r2SCAN gives cotunnite-type PbF2 an average electron effective mass of 0.85 m0.

PBE predicts that wolframite-type ZnWO4 (+2% isotropic strain within the (100) plane) has an average electron effective mass of 1.33 m0.

PBE+D3(BJ) predicts that ZnHgI4 (P-4m2) has an average electron effective mass of 0.23 m0.

PBE gives Pb3Ta2O8 (C2) an average electron effective mass of 0.81 m0.

PBE gives AuBS2 (I-42d) an average electron effective mass of 0.21 m0.

GFN1-xTB (tight binding) predicts that 2H-SiC (+1.6% isotropic strain within the (10-10) plane) has an average electron effective mass of 0.56 m0. Experiment gives unstrained SiC (phase not stated) an electron mass of 0.6 m_e (mean value).

mBJ gives BaSr2Zr3O9 (P4/mmm) an average electron effective mass of 0.60 m0.

PBE+D3(BJ) predicts that InGaS2 (P-6m2) (-1.5% strain applied along the [1-100] axis) has an average electron effective mass of 0.17 m0.

LDA gives a sheet of CaCl2 (+1.5% uniaxial strain in its plane, at right angles to a shortest lattice vector) (remark: doubtful) an average electron effective mass of 0.94 m0.

optB86b-vdW predicts that HfZr2O6 (P-3m1) (pressure: 2 GPa) has an average electron effective mass of 0.90 m0.

PBE gives alpha-AlF3 an average electron effective mass of 0.54 m0.

PBE gives Rb4HCl3 (P4/mmm) an average electron effective mass of 0.52 m0.

r2SCAN+rVV10 gives WMoS4 (R3m) an average electron effective mass of 0.60 m0.

PBE gives rock-salt MgO (+3% strain applied along the [111] axis) an average electron effective mass of 0.33 m0.

PBE predicts that SrI2 (Fm-3m) ((001)-plane biaxial strain: +3%, cell clamped out of plane) (remark: doubtful) has an average electron effective mass of 0.28 m0.

PBEsol predicts that AlGaO3 (R-3) (+1.5% isotropic strain within the (0001) plane) has an average electron effective mass of 0.31 m0.

PBE gives TiSi2O6 (C2) (remark: doubtful) an average electron effective mass of 5.52 m0.

TPSS gives a sheet of HgBr2 an average electron effective mass of 0.58 m0.

LDA gives CdInGaTe4 (P222) an average electron effective mass of 0.11 m0.

PBE predicts that WZ InP has an average electron effective mass of 0.04 m0. Experimentally, InP (P63mc) has an electron mass of 0.078 m_e (nanostructure, along c, magneto-photoluminescence up to 29 T).

RPBE gives rock-salt MgS (Fm-3m) (+1.5% biaxial strain in the (111) plane) an average electron effective mass of 0.35 m0.

PBE gives SnGe4SiN8 (C2/m) (+1.2% isotropic strain within the (010) plane) an average electron effective mass of 0.17 m0.

PBEsol gives RbH8InN4 (P4/n) (-0.75% isotropic strain within the (001) plane) an average electron effective mass of 0.40 m0.

r2SCAN+D3(BJ) predicts that a 2D sheet of InGa5Te6 (strained -2.4% along both in-plane axes) has an average electron effective mass of 0.40 m0.

PBE gives Zn3P2O8 (C2/c) (-2.4% strain applied along the [001] axis) an average electron effective mass of 0.44 m0.

PBEsol predicts that 2H delafossite AgAlO2 ((0001)-plane biaxial strain: +1.5%, cell clamped out of plane) has an average electron effective mass of 0.49 m0.

PBEsol predicts that Pb5CdS4Se2 (C2/m) (remark: doubtful) has an average electron effective mass of 0.22 m0.

SCAN gives H2Mg2SiO5 (Imm2) ((001)-plane biaxial strain: +2%, cell clamped out of plane) an average electron effective mass of 0.47 m0.

r2SCAN predicts that GeSi3O8 (Fmm2) (at 6 GPa) has an average electron effective mass of 0.64 m0.

r2SCAN gives Al5Sb4As (I-4) (remark: doubtful) an average electron effective mass of 0.35 m0.

GLLB-SC gives cubic perovskite BaTiO3 (+1% strain applied along the [110] axis) an average electron effective mass of 0.78 m0. In experiments on unstrained BaTiO3 (phase not stated), the electron mass is 10 m_e (smallest effective mass, slightly oxygen-deficient).

PBEsol predicts that zircon LuVO4 has an average electron effective mass of 1.13 m0.